Calculations on monoclinic As2 Nb3 P2 Ta1 (No. 8) with PET-OMat-S (machine-learned potential) yield a shear modulus (VRH average) of 97.72 GPa, a polycrystalline Young's modulus (Hill) of 247.6 GPa, a ν_H of 0.267, an aggregate compressional wave velocity V_P of 6.115 km/s, a transverse acoustic velocity v_T in polycrystalline form of 3.448 km/s and a Debye temperature (elastic) of 444.5 K. Calculations on tetragonal Ga2 S2 Te1 (No. 139) with PET-MAD-S 1.6 (machine-learned potential) yield an average volume per atom of 20.1 Å^3/atom. Calculations on monoclinic Cd1 Te4 Zn3 (No. 8) with PBEsol yield a m_h* (harmonic average over directions) of 0.175 m₀. With PBE, we obtain for monoclinic Ag1 Al5 Au1 Cu3 (No. 8) (biaxially strained by -3% in the (100) plane) an a of 12.38 angstrom, a lattice constant b of 4.059 angstrom, a lattice constant c of 7.138 angstrom, a ρ of 6.960 g cm⁻³, a mean NN distance of 2.483 angstrom and a d_min(Al–first shell) of 2.401 angstrom. Calculations on tetragonal As1 In2 P1 (No. 115) (biaxially strained by -1% in the (110) plane) with GFN1-xTB (tight binding) yield a frequency of the lowest Γ-point optical mode (negative values denote imaginary frequencies) of 29.63 cm-1. Calculations on rhombohedral N7 Nb2 Ta2 Ti3 (No. 160) with PBE yield an a of 3.059 angstrom, a lattice constant c of 53.37 angstrom, a ρ of 9.092 g cm⁻³, a mean NN distance of 2.159 angstrom, a d_min(Nb–first shell) of 2.198 angstrom and a longest Nb bond length in the first coordination shell of 2.243 angstrom. Calculations on wurtzite ZnSe (No. 186) with MACE-MPA-0+D3(BJ) (machine-learned potential) yield a frequency of the lowest Γ-point optical mode (negative values denote imaginary frequencies) of 53.38 cm-1. As measured, NaOH (alpha, orthorhombic, Cmcm) has a = 3.404 Å (300 K, Cmcm setting, synchrotron powder X-ray diffraction, on the paper's own axes). As measured, unstrained NaOH (Cmcm) has a density of 2.03 g/cm³. Calculations on alpha-NaOH (-3% [010] uniaxial strain) with PBE yield an a of 3.445 angstrom, a lattice constant c of 3.427 angstrom, a ρ of 2.023 g cm⁻³, a mean NN distance of 1.420 angstrom, a d_min(Na–first shell) of 2.314 angstrom and a longest Na bond length in the first coordination shell of 2.451 angstrom. Calculations on monoclinic Pt1 S4 Zr1 (No. 10) (biaxially strained by -3% in the (100) plane) with GW (G₀W₀@PBEsol) yield a calculated band gap of 0.99 eV. Experiment gives PbSe (phase not stated) a band gap of 0.26 eV (300 K, thermal band gap). With PBE+U, we obtain for zincblende PbSe a calculated band gap of 0.66 eV. Calculations on Ge4C (C2/m) with PET-OMat-S (machine-learned potential) yield a frequency of the lowest Γ-point optical mode (negative values denote imaginary frequencies) of 64.18 cm-1. Calculations on Mn4Sb2Sn2O13 (P1) with r2SCAN yield a net spin moment of 0.00 Bohr magnetons per atom.